{"formula": "V6Sr2BaO18", "sg": "C222", "xc": "PBE+U", "a-axis length [Å]": 8.527, "b [Å]": 12.81, "unit-cell parameter c [Å]": 7.811}
{"formula": "Pt6ZrGd", "sg": "P63/mmc", "xc": "PBE+U", "a-axis length [Å]": 5.795, "unit-cell parameter c [Å]": 9.493}
{"formula": "CoNa2GeO4", "sg": "Pmn21", "case": "FM state", "xc": "DFT-PBEsol", "a-axis length [Å]": 6.383, "b [Å]": 6.226, "unit-cell parameter c [Å]": 5.372, "calculated density [g/cm3]": 3.757, "mean nearest-neighbour (NN) spacing [Å]": 1.921}
{"formula": "Cs3KBrICl2", "sg": "P4/mmm", "xc": "DFT-PBEsol", "a-axis length [Å]": 7.151, "unit-cell parameter c [Å]": 6.943, "calculated density [g/cm3]": 3.347, "mean nearest-neighbour (NN) spacing [Å]": 3.471}
{"formula": "FeInO3", "sg": "Cmcm", "xc": "PBE+U", "a-axis length [Å]": 3.386, "b [Å]": 5.857, "unit-cell parameter c [Å]": 12.35}
{"formula": "MnPS3", "sg": "C2/m", "case": "+2.25% uniaxial strain along [010]", "xc": "r2SCAN+rVV10", "a-axis length [Å]": 5.985, "b [Å]": 10.67, "unit-cell parameter c [Å]": 6.738, "calculated density [g/cm3]": 2.934, "mean nearest-neighbour (NN) spacing [Å]": 2.140, "shortest S–neighbor distance in the first coordination shell [Å]": 2.024, "observed": "MnPS3 (monoclinic layered, C2/m): a = 6.078, b = 10.533, c = 6.789 Å (single crystal, single-crystal XRD, on the paper's own axes)"}
{"formula": "AlB3N2As2", "sg": "Pmm2", "case": "under an applied pressure of 4 GPa", "xc": "rev-vdW-DF2", "a-axis length [Å]": 3.161, "b [Å]": 5.847, "unit-cell parameter c [Å]": 5.469, "calculated density [g/cm3]": 3.897, "mean nearest-neighbour (NN) spacing [Å]": 1.624}
{"formula": "La3Ni2B2N3", "sg": "I4/mmm", "case": "+1.2% biaxial strain in the (001) plane", "xc": "DFT (r2SCAN)", "a-axis length [Å]": 3.802, "unit-cell parameter c [Å]": 19.69, "calculated density [g/cm3]": 6.976, "mean nearest-neighbour (NN) spacing [Å]": 2.029, "shortest La–neighbor distance in the first coordination shell [Å]": 2.523, "longest La–neighbour distance in the first coordination sphere [Å]": 2.689, "observed": "unstrained La3Ni2B2N3 (I4/mmm): a = 3.73, c = 20.67 Å (diffraction); unstrained La3Ni2B2N3 (tetragonal, I4/mmm): density 6.942 g/cm³ (calculated from X-ray cell)"}
{"formula": "Cd2SSe", "sg": "R3m", "xc": "DFT-PBEsol", "a-axis length [Å]": 4.213, "unit-cell parameter c [Å]": 20.67, "calculated density [g/cm3]": 5.266, "mean nearest-neighbour (NN) spacing [Å]": 2.553}
{"formula": "Al2Ga3InN6", "sg": "Cm", "xc": "DFT-PBE", "a-axis length [Å]": 11.97, "b [Å]": 3.240, "unit-cell parameter c [Å]": 7.713, "calculated density [g/cm3]": 5.311, "mean nearest-neighbour (NN) spacing [Å]": 1.945, "conventional unit cell angle β [°]": 105.0}
{"formula": "Cd3Hg3Be5ZnS12", "sg": "P31m", "case": "-4.5% biaxial strain in the (0001) plane", "xc": "DFT (r2SCAN)", "a-axis length [Å]": 6.261, "unit-cell parameter c [Å]": 13.31, "calculated density [g/cm3]": 5.272, "mean nearest-neighbour (NN) spacing [Å]": 2.249, "shortest Hg–neighbor distance in the first coordination shell [Å]": 2.456, "longest Hg–neighbour distance in the first coordination sphere [Å]": 2.539}
{"formula": "SiO2 (silicon dioxide)", "sg": "Pna21", "case": "uniaxially strained by -2.25% along [001]", "xc": "DFT-PBE", "a-axis length [Å]": 5.146, "b [Å]": 7.101, "unit-cell parameter c [Å]": 4.969, "calculated density [g/cm3]": 2.198, "mean nearest-neighbour (NN) spacing [Å]": 1.626, "shortest Si–neighbor distance in the first coordination shell [Å]": 1.626, "observed": "unstrained SiO2 (phase not stated): density 2.65 g/cm³ (crystalline)"}
{"formula": "Ti2CO2", "sg": "I4/mmm", "case": "under an applied pressure of 6 GPa", "xc": "PBE+D3(BJ)", "a-axis length [Å]": 3.815, "unit-cell parameter c [Å]": 7.806, "calculated density [g/cm3]": 4.086, "mean nearest-neighbour (NN) spacing [Å]": 2.030}
{"formula": "GeSi3", "sg": "P3m1", "xc": "DFT-PBEsol", "a-axis length [Å]": 3.871, "unit-cell parameter c [Å]": 19.19, "calculated density [g/cm3]": 3.139, "mean nearest-neighbour (NN) spacing [Å]": 2.370, "shortest Si–neighbor distance in the first coordination shell [Å]": 2.360, "longest Si–neighbour distance in the first coordination sphere [Å]": 2.420}
{"formula": "HFeSe2", "sg": "Pnnm", "case": "+0.8% biaxial strain in the (001) plane", "xc": "DFT-PBEsol", "a-axis length [Å]": 5.243, "b [Å]": 5.842, "unit-cell parameter c [Å]": 3.595, "calculated density [g/cm3]": 6.479, "mean nearest-neighbour (NN) spacing [Å]": 1.875, "shortest Se–neighbor distance in the first coordination shell [Å]": 1.709}
{"formula": "AlInSe3", "sg": "R-3c", "case": "under an applied pressure of 2 GPa", "xc": "DFT-PBE", "a-axis length [Å]": 6.745, "unit-cell parameter c [Å]": 17.36, "calculated density [g/cm3]": 5.516, "mean nearest-neighbour (NN) spacing [Å]": 2.558, "shortest Al–neighbor distance in the first coordination shell [Å]": 2.552, "longest Al–neighbour distance in the first coordination sphere [Å]": 2.552}
{"formula": "MnBa2SeO6", "sg": "R-3m", "xc": "PBE+U", "a-axis length [Å]": 5.807, "unit-cell parameter c [Å]": 28.92}
{"formula": "Li5F3Cl2", "sg": "R-3m", "case": "under an applied pressure of 1.5 GPa", "xc": "DFT (r2SCAN)", "a-axis length [Å]": 3.169, "unit-cell parameter c [Å]": 37.84, "calculated density [g/cm3]": 2.461, "mean nearest-neighbour (NN) spacing [Å]": 2.177, "shortest Cl–neighbor distance in the first coordination shell [Å]": 2.387, "longest Cl–neighbour distance in the first coordination sphere [Å]": 2.388}
{"formula": "Nb2SnS6", "case": "2D form", "xc": "DFT-PBEsol", "a-axis length [Å]": 3.193, "b [Å]": 19.94, "mean nearest-neighbour (NN) spacing [Å]": 2.492, "thickness between the outermost atoms [Å]": 3.820}
{"formula": "CrSi2", "sg": "P6422", "case": "at 1.5 GPa", "xc": "DFT-PBE", "a-axis length [Å]": 4.393, "unit-cell parameter c [Å]": 6.346, "calculated density [g/cm3]": 5.080, "mean nearest-neighbour (NN) spacing [Å]": 2.466, "shortest Cr–neighbor distance in the first coordination shell [Å]": 2.467, "longest Cr–neighbour distance in the first coordination sphere [Å]": 2.540, "observed": "CrSi2 (C40, P6222) at ambient pressure: density 4910 kg/m³; CrSi2 (P6222) at ambient pressure: a = 4.431, c = 6.364 Å (single crystal, XRD)"}
{"formula": "CdSeO4 (cadmium selenate)", "sg": "Cmcm", "case": "uniaxially strained by +2.25% along [100]", "xc": "DFT-PBE", "a-axis length [Å]": 5.821, "b [Å]": 8.617, "unit-cell parameter c [Å]": 7.292, "calculated density [g/cm3]": 4.637, "mean nearest-neighbour (NN) spacing [Å]": 1.766, "shortest Cd–neighbor distance in the first coordination shell [Å]": 2.247}
{"formula": "orthorhombic osmium diboride", "sg": "Pmmn", "case": "under an applied pressure of 8 GPa", "xc": "DFT (r2SCAN)", "a-axis length [Å]": 2.854, "b [Å]": 4.656, "unit-cell parameter c [Å]": 4.056, "calculated density [g/cm3]": 13.06, "mean nearest-neighbour (NN) spacing [Å]": 1.924, "shortest B–neighbor distance in the first coordination shell [Å]": 1.806, "observed": "OsB2 (orthorhombic, Pmmn): a = 4.685, b = 2.873, c = 4.077 Å (powder XRD, on the paper's own axes); OsB2 (orthorhombic, Pmmn) at ambient pressure: density 12.83 g/cm³ (theoretical density)"}
{"formula": "Ge5C3", "sg": "Amm2", "xc": "DFT-PBE", "a-axis length [Å]": 3.359, "b [Å]": 7.039, "unit-cell parameter c [Å]": 10.36, "calculated density [g/cm3]": 5.413, "mean nearest-neighbour (NN) spacing [Å]": 1.991, "shortest Ge–neighbor distance in the first coordination shell [Å]": 2.011}
{"formula": "MgZn3O4", "sg": "Amm2", "case": "-3.6% uniaxial strain along [010]", "xc": "DFT-PBEsol", "a-axis length [Å]": 3.220, "b [Å]": 6.219, "unit-cell parameter c [Å]": 9.351, "calculated density [g/cm3]": 5.044, "mean nearest-neighbour (NN) spacing [Å]": 1.963, "shortest O–neighbor distance in the first coordination shell [Å]": 1.957}
{"formula": "FeTb2ErP2", "sg": "Pnma", "xc": "DFT-PBE", "a-axis length [Å]": 10.86, "b [Å]": 3.984, "unit-cell parameter c [Å]": 11.17}
{"formula": "Mg3CO", "sg": "Cmme", "case": "under an applied pressure of 16 GPa", "xc": "DFT-PBE", "a-axis length [Å]": 7.036, "b [Å]": 7.092, "unit-cell parameter c [Å]": 4.856, "calculated density [g/cm3]": 2.766, "mean nearest-neighbour (NN) spacing [Å]": 2.119, "shortest O–neighbor distance in the first coordination shell [Å]": 2.156}
{"formula": "LiAlCl4 (lithium aluminum chloride)", "case": "2D form", "xc": "DFT-PBE", "a-axis length [Å]": 3.522, "b [Å]": 6.270, "mean nearest-neighbour (NN) spacing [Å]": 2.356, "thickness between the outermost atoms [Å]": 2.740}
{"formula": "CoFe7", "sg": "Im-3m", "xc": "DFT-PBEsol", "a-axis length [Å]": 5.587, "calculated density [g/cm3]": 8.565, "mean nearest-neighbour (NN) spacing [Å]": 2.419}
{"formula": "Hf2CoNi3Si4", "sg": "C222", "case": "-0.75% biaxial strain in the (001) plane", "xc": "DFT-PBE", "a-axis length [Å]": 5.254, "b [Å]": 9.622, "unit-cell parameter c [Å]": 5.330, "calculated density [g/cm3]": 8.681, "mean nearest-neighbour (NN) spacing [Å]": 2.373, "shortest Ni–neighbor distance in the first coordination shell [Å]": 2.253}
{"formula": "InScCs2Br6", "sg": "Fm-3m", "xc": "DFT-PBE", "a-axis length [Å]": 11.69, "calculated density [g/cm3]": 3.767, "mean nearest-neighbour (NN) spacing [Å]": 3.013}
{"formula": "Fe4STe3", "sg": "Pmm2", "case": "+2% biaxial strain parallel to (100)", "xc": "DFT-PBEsol", "remark": "doubtful", "a-axis length [Å]": 3.552, "b [Å]": 7.375, "unit-cell parameter c [Å]": 6.325, "calculated density [g/cm3]": 6.396, "mean nearest-neighbour (NN) spacing [Å]": 2.353, "shortest Te–neighbor distance in the first coordination shell [Å]": 2.487}
{"formula": "WMoSe4", "sg": "Pmma", "case": "+1% biaxial strain in the (001) plane", "xc": "PBE+D3(BJ)", "a-axis length [Å]": 12.89, "b [Å]": 3.312, "unit-cell parameter c [Å]": 5.665, "calculated density [g/cm3]": 8.183, "mean nearest-neighbour (NN) spacing [Å]": 2.528, "shortest Mo–neighbor distance in the first coordination shell [Å]": 2.530}